Sr$_{5}$BiAs$_{2}$ in I4/mcm, no. 140 by r²SCAN+rVV10 → bulk modulus 34 GPa
CrO$_{3}$ in Pnma, no. 62 by r²SCAN+rVV10 → bulk modulus 19 GPa
La3RhPd2InSn2 in Amm2 by r2SCAN meta-GGA → bulk modulus 88 GPa
Y$_{3}$CuAl$_{3}$Si$_{2}$ in P-62m, no. 189 by r2SCAN meta-GGA → bulk modulus 93 GPa
Tutton salt Tl$_{2}$Ni(SeO$_{4}$)$_{2}$·6H$_{2}$O by r²SCAN+U → bulk modulus 28 GPa
MnPd$_{6}$Ag in P4/mmm, no. 123 by r2SCAN meta-GGA → bulk modulus 160 GPa
TiFeNiGa in F-43m, no. 216 by r2SCAN meta-GGA → bulk modulus 168 GPa
GaRh3O6 in P2/m by r2SCAN meta-GGA → bulk modulus 229 GPa
ZrRhCu4 in F-43m by r2SCAN meta-GGA → bulk modulus 180 GPa
Ca$_{2}$Rh$_{3}$Al in R-3m, no. 166 by r2SCAN meta-GGA → bulk modulus 115 GPa
TiAuAl in P6$_{3}$/mmc, no. 194 by r2SCAN meta-GGA → bulk modulus 137 GPa
UPdGa$_{5}$ in P4/mmm, no. 123 by r2SCAN meta-GGA → bulk modulus 99 GPa
Hf$_{2}$ZrNi$_{2}$Rh$_{2}$As$_{4}$ in Pm, no. 6 by r2SCAN meta-GGA → bulk modulus 154 GPa
CsMgPO$_{4}$ in P2$_{1}$/c, no. 14 by r2SCAN meta-GGA → bulk modulus 41 GPa
SrSi$_{7}$P$_{10}$ in P1, no. 1 by r2SCAN meta-GGA → bulk modulus 58 GPa
Ba2GaNbO6 in Fm-3m by r2SCAN meta-GGA → bulk modulus 169 GPa
C$_{14}$H$_{19}$N$_{3}$ in P2$_{1}$, no. 4 by r²SCAN+rVV10 → bulk modulus 12 GPa
C$_{4}$H$_{5}$LiO$_{2}$ in C2/c, no. 15 by r²SCAN+rVV10 → bulk modulus 17 GPa
Co(IO3)2 in P21 by r2SCAN meta-GGA → bulk modulus 38 GPa [experiment: bulk modulus = 29.8 GPa (powder, high-pressure X-ray diffraction)]
C7H8N2O2 in P-1 by r²SCAN+rVV10 → bulk modulus 12 GPa
BaSb$_{2}$ in P2$_{1}$/m, no. 11 by r²SCAN+rVV10 → bulk modulus 34 GPa
CuNi$_{3}$O$_{4}$ in Cmmm, no. 65 by r²SCAN+U → bulk modulus 195 GPa
Li$_{3}$B$_{5}$O$_{8}$(OH)$_{2}$ in P4$_{1}$2$_{1}$2, no. 92 by r2SCAN meta-GGA → bulk modulus 77 GPa
Ba$_{2}$ZrO$_{4}$ in Pbam, no. 55 by r2SCAN meta-GGA → bulk modulus 105 GPa